{"compound": "(001) SnZnSc surface", "space_group": "Pnma", "system": "12.3 Å film", "method": "DFT (PBEsol)", "E_vac − EF [eV]": 4.33}
{"compound": "Nb3CrAl2C2", "space_group": "P3m1", "system": "(11-20) surface, 7.6 Å film", "method": "PET-OMat-S (machine-learned potential)", "surface energy γ [J/m^2]": 2.41}
{"compound": "LaPdSi", "space_group": "P63/mmc", "method": "hybrid DFT (HSE06)", "remark": "doubtful: it includes the strain energy of another functional's geometry", "E_form [eV per atom]": -1.04}
{"compound": "Al6Ga4P2Sb3As5", "space_group": "C2", "method": "hybrid DFT (HSE06)", "calculated density [g/cm^3]": 4.287, "average nearest-neighbour interatomic distance [Å]": 2.470, "lattice parameter a [Å]": 5.775, "b-axis lattice constant [Å]": 28.85, "length of lattice vector c [Å]": 5.777, "cell angle beta (conventional cell) [°]": 90.03}
{"compound": "(11-20) CoFe5 surface", "space_group": "P-3m1", "system": "4.0 Å film", "method": "vdW-DF2", "E_vac − EF [eV]": 5.09}
{"compound": "(10-10) Cu2Si surface", "space_group": "P-62m", "system": "15.9 Å film", "method": "DFT (PBEsol)", "surface energy γ [J/m^2]": 1.30}
{"compound": "In4Al4As3Sb5", "space_group": "Cm", "system": "neutral As-on-Al antisite (next to 1 As and 3 Sb), 32-atom cell, from the pure elements", "method": "hybrid DFT (HSE06)", "remark": "doubtful: it includes the strain energy of another functional's geometry", "defect formation enthalpy ΔHf [eV]": 1.97}
{"compound": "Pd3Rb2S4", "space_group": "Fddd", "method": "r2SCAN+rVV10", "calculated band gap Eg [eV]": 1.46}
{"compound": "face-centered cubic palladium", "experiment": "volume = 14.75 Å³/atom (diffraction)", "method": "DFT (r2SCAN)", "V/N [Å3/atom]": 14.9}
{"compound": "Ga2AgAu2Sc", "space_group": "P-3m1", "system": "Hf_Sc, 1 in 6", "method": "DFT (r2SCAN)", "lattice parameter a [Å]": 4.450, "length of lattice vector c [Å]": 6.180, "average bond length at the dopant site (14 nearest neighbors) [Å]": 3.005, "change in average atomic volume [%]": -0.079}
{"compound": "MnAsSe4", "space_group": "C2/m", "system": "ultrathin sheet, 1 layer", "method": "hybrid DFT (HSE06)", "calculated band gap Eg [eV]": 0.00}
{"compound": "(11-20) PdMgSrBa surface", "space_group": "R3m", "system": "11.4 Å film", "method": "hybrid DFT (HSE06)", "calculated band gap Eg [eV]": 0.00}
{"compound": "W2N3 (ditungsten trinitride)", "space_group": "Cm", "system": "Sn_W (site 1 of 3), 1 in 12", "method": "PET-OMat-S (machine-learned potential)", "substitutional energy [eV]": 6.66}
{"compound": "Ca2AgZn4Ge3", "space_group": "P-4m2", "method": "hybrid DFT (HSE06)", "density of states within about 0.4 eV of the Fermi energy [states/eV per atom]": 0.217}
{"compound": "NiCuZn4Se8", "space_group": "F-43m", "method": "DFT (PBEsol)", "E_form [eV per atom]": -0.20}
{"compound": "InBaP", "system": "(100) surface slab, about 8 Å thick (on the ordered crystal's own axes)", "method": "HSEsol", "calculated band gap Eg [eV]": 0.00}
{"compound": "(11-20) TaHfB4 surface", "space_group": "P6/mmm", "system": "9.3 Å film", "method": "DFT (PBEsol)", "E_vac − EF [eV]": 4.90}
{"compound": "InBr2 (indium dibromide)", "space_group": "Pnna", "method": "HISS", "calculated lowest direct bandgap [eV]": 3.830}
{"compound": "Al2MoO6", "space_group": "P42/mnm", "method": "hybrid DFT (HSE06)", "lattice parameter a [Å]": 4.479, "length of lattice vector c [Å]": 8.547, "calculated density [g/cm^3]": 4.762, "average nearest-neighbour interatomic distance [Å]": 1.879, "shortest interatomic distance d_min [Å]": 1.871}
{"compound": "Cu2ThBa2S5", "space_group": "C2/m", "experiment": "band gap = 1.86 eV (single crystal, single-crystal optical measurement)", "method": "hybrid DFT (HSE06)", "calculated largest gap near EF [eV]": 1.869, "calculated energy of the lowest unoccupied state relative to the highest occupied state [eV]": 1.869}
{"compound": "In2MgSr3", "space_group": "P2/m", "method": "r2SCAN+D3(BJ)", "density of states within about 0.4 eV of the Fermi energy [states/eV per atom]": 0.631}
{"compound": "Bi4SnLa8Te3", "space_group": "R-3m", "method": "DFT (r2SCAN)", "density of states within about 0.4 eV of the Fermi energy [states/eV per atom]": 0.335}
{"compound": "WMoS3Te", "space_group": "Cm", "method": "DFT (r2SCAN)", "hole effective mass mh* harmonically averaged over directions [m₀]": 0.962}
{"compound": "TaLaCa2N4", "space_group": "Pmn2_1", "method": "hybrid DFT (HSE06)", "calculated largest gap near EF [eV]": 3.185, "calculated energy of the lowest unoccupied state relative to the highest occupied state [eV]": 3.185}